Nb5Si3 (I4/mcm) by PET-OMAD-S (machine-learned potential) => ΔE_f -0.73 eV per atom; vs experiment: formation enthalpy = -485.3 kJ/mol (298 K)
zinc-blende CdS (F-43m) by DFT-PBE => G_VRH 17.35 GPa, Hill-averaged Young's modulus 46.96 GPa, C11 66.44 GPa, C12 46.95 GPa, C44 25.51 GPa; vs experiment: CdS (P63mc): Young's modulus = 45 GPa; CdS (hexagonal, P63mc): shear modulus = 15 GPa (293 K, polycrystal average from single-crystal data)
tetragonal CIn2Mn6N (P4/mmm), ε_biax = -1.5% in the (001) plane by PET-OMat-S (machine-learned potential) => strain energy 2.690 meV atom⁻¹, ⟨σ_∥⟩ (tension positive) -2.712 GPa
ZnSnS2 (P-6m2) by DFT (LDA) => atomic volume 25.6 Å^3/atom
SnSi5Ge6 (Cm) by SevenNet-l3i5 (machine-learned potential) => θ_D^el 330.1 K
tetragonal yttrium tantalum oxide (YTaO4) (P-4m2) by DFT-PBEsol (remark: doubtful) => atomic volume 11.2 Å^3/atom; vs experiment: YTaO4 (P2/c): volume = 12.25 Å³/atom (diffraction)
rhombohedral hafnium zirconium tin sulfide (Hf2Zr2SnS10) (R-3m) by MACE-MPA-0 (machine-learned potential) => atomic volume 20.1 Å^3/atom
GaAlB2N4 (P3m1), -1.5% biaxial strain in the (0001) plane by DFT-PBEsol => strain energy 7.189 meV atom⁻¹, ⟨σ_∥⟩ (tension positive) -9.149 GPa
trigonal Se (P3221), at a pressure of 4 GPa by DFT-PBEsol => atomic volume 21.6 Å^3/atom; vs experiment: Se (P21/c) at ambient pressure: volume = 30.13 Å³/atom (diffraction)
orthorhombic palladium titanium silicide (PdTiSi2) (Pmn21) by MACE-MPA-0 (machine-learned potential) (remark: without LO-TO splitting) => highest-frequency Γ mode without LO–TO splitting 280 cm^-1
hexagonal gallium nitride (GaN) (P-6m2) by GFN1-xTB (tight binding) => total energy per atom referenced to the wurtzite (B4) structure 586.8 meV atom⁻¹
tetragonal BaCuMnO5Y (P4mm) by DFT-PBE (remark: doubtful: it includes the strain energy of another functional's geometry) => ΔE_f -2.17 eV per atom
CsCl-type HgMn (Pm-3m) by RPBE => magnetic moment 0.00 μB/atom
monoclinic GeNiPt3Si3 (Pm), at a pressure of 16 GPa by DFT-PBE => DOS within ~0.2 eV of E_F 0.246 states/eV per atom
rhombohedral Ge (R-3), at a pressure of 8 GPa by rSCAN => atomic volume 19.0 Å^3/atom; vs experiment: Ge (Fd-3m) at ambient pressure: volume = 22.63 Å³/atom (diffraction)
tetragonal CuI2O2Sr2 (I4/mmm), -2.4% uniaxial strain parallel to [110] by DFT (LDA) => atomic volume 21.2 Å^3/atom